DFT results

LuH₂Br (space group R-3m) / optB88-vdW / calculated E_gap 1.59 eV
Sn₂TaSe₄Te₂ (space group C2/m) / HSE06+D3(BJ) / calculated E_gap 0.00 eV
MgZnO₂ (space group R-3m) / vdW-DF2 / calculated E_gap 2.32 eV [measured: Mg0.5Zn0.5O (alloy): band gap = 4.5 eV (film)]
magnesium telluride (MgTe) (space group Fm-3m) / GW (G0W0 from r²SCAN) / calculated E_gap 1.51 eV [measured: MgTe (F-43m): band gap = 3.67 eV (2 K)]